DFT results

| formula | space group | method | result | observed |
|---|---|---|---|---|
| KSc(SeO$_3$)$_2$ | #186 | r²SCAN | computed electronic band gap 4.6 eV | KSc(SeO3)2 (Pnma): optical gap 5.4 eV (298 K, UV-vis diffuse reflectance) |
| CrPt2Cu | I4/mmm | r2SCAN with spin–orbit coupling | orbital magnetic moment of chromium with spins along [110] 0.070 Bohr magnetons; orbital magnetic moment of chromium with spins along [1 $\bar{1}$ 0] 0.068 Bohr magnetons | - |
| CaMg$_7$Ag$_5$ | #44 | r²SCAN | plasma energy ħω_p 5.16 eV; root-mean-square Fermi velocity 7.27 ×10⁵ m/s; ρ$_{0λ}$ product 14.7 ×10⁻¹⁶ Ω m²; lowest free-carrier plasma energy 4.77 eV; maximum plasma frequency 5.48 eV; ρλ product along the best axis 13.2 ×10⁻¹⁶ Ω m² | - |
| LaAg$_2$O$_4$ | #88 | r²SCAN | electron effective mass 3.00 m₀ | - |
| monoclinic Ba3Pa2PuN6 | No. 12 | r²SCAN | magnetic moment per atom 0.0 μ_B/atom | - |
| TiVMoMn | #216 | r²SCAN | per-atom electron population of the occupied Mn(3d) states 5.7; band center ε_3d − E$_F$ of occupied Mn states -2.38 eV | - |
| silver chromium diselenide | #160 | r2SCAN with spin–orbit coupling | magnetocrystalline anisotropy energy per unit volume -0.27 MJ/m³; E$_{MAE}$ -0.14 meV per magnetic atom | - |
| Ba$_3$Ti$_2$O$_6$ | #139 | r2SCAN+U | magnetic moment per atom 0.1 μ_B/atom | - |